Simulation summary

| Compound | Space group | Method | Remark | Volume [Å³ per atom] | measured |
|---|---|---|---|---|---|
| Ba₃Ag₄In₂ | C2/m, no. 12 | DFT (PBEsol) | - | 28.9 | - |
| Y4Ni3PdSi2 | Cm | DFT (PBEsol) | - | 17.9 | - |
| Co₃AgPd₂Sb₆ | R-3, no. 148 | DFT (PBEsol) | - | 18.5 | - |
| La2Rh2Pd | P4/mbm | PET-MAD-S 1.6 (machine-learned potential) | - | 21.3 | - |
| Ag₄Au₄Ga₂Sb | C2/m, no. 12 | DFT (PBEsol) | - | 17.4 | - |
| Cu₈Ti₃ | C2/m, no. 12 | EAM (force field) | - | 13.6 | - |
| In₄AlGaP₄Sb₂ | Cm, no. 8 | DFT (PBEsol) | doubtful: it relaxed to a cell whose proportions differ from the given one's by over 8% | 26.3 | - |
| ZnCdAs₈ | P-1, no. 2 | DFT (PBEsol) | - | 22.6 | - |
| RbSrCl₃ | Pnma, no. 62 | DFT (r2SCAN) | - | 33.5 | - |
| In₂GeSTe₂ | Fmm2, no. 42 | MACE-MPA-0 (machine-learned potential) | - | 27.9 | - |
| Mg₄PtPdGe₂ | P-6m2, no. 187 | DFT (PBEsol) | - | 17.6 | - |
| NiAuZn₃ | P2₁/m, no. 11 | DFT (PBEsol) | - | 13.5 | - |
| FeCo₆Ni₂ | C2/m, no. 12 | DFT (PBEsol) | - | 10.5 | - |
| TiW₅PtAl | Pmm2, no. 25 | r²SCAN-L | - | 15.7 | - |
| Ta₂NbAl₂ | P4/mbm, no. 127 | DFT (PBEsol) | - | 16.7 | - |
| BaVAsO₆ | P312, no. 149 | DFT (r2SCAN) | - | 13.7 | - |
| VCo | Pm-3m | DFT (LDA) | - | 11.3 | - |
| VSnS₄ | C2/m, no. 12 | rVV10 | - | 21.1 | - |
| Mn11FePt4Pd2Ni2 | I4mm | PET-OMat-S (machine-learned potential) | doubtful: it relaxed to a cell whose proportions differ from the given one's by over 8% | 13.9 | - |
| ZnInAsSe | R3m | DFT (PBEsol) | - | 25.4 | - |
| mercury (Hg) | P6₃/mmc, no. 194 | DFT (PBEsol) | - | 23.5 | Hg (P21/c): volume 45.13 Å³/atom (diffraction) |
| AgCo4MnTe2Se6 | R3m | MACE-MPA-0 (machine-learned potential) | - | 20.0 | - |
| Fe₄CoPd₂Ni | P4mm, no. 99 | PET-OMat-S (machine-learned potential) | - | 12.6 | - |
| TiTa₂Si₂ | P4/mbm, no. 127 | DFT (r2SCAN) | - | 15.3 | - |
| monocalcium aluminate (CaAl₂O₄) | P2₁/m, no. 11 | rigid-ion Morse (force field) | - | 10.2 | CaAl2O4 (P21/c): volume 12.76 Å³/atom (diffraction) |
| Sr₃Zn₆Ga₃Pb₂Ge | Fmm2, no. 42 | DFT (PBEsol) | - | 21.6 | - |
| CoSiGe | F-43m, no. 216 | SOGGA11 | - | 14.3 | - |
| PtCo₄Ni₃ | Pmm2, no. 25 | DFT (PBEsol) | - | 11.1 | - |
| Ga3Al2As3PSb | C2 | DFT (r2SCAN) | - | 23.5 | - |
| TaMoRuRh₅ | Amm2, no. 38 | hybrid DFT (HSE06) | - | 14.0 | - |
| Sc₂Co₃Ga | P6₃/mmc, no. 194 | DFT (PBEsol) | - | 13.6 | - |
| HfTiS2Se2 | C2/m | rev-vdW-DF2 | - | 21.7 | - |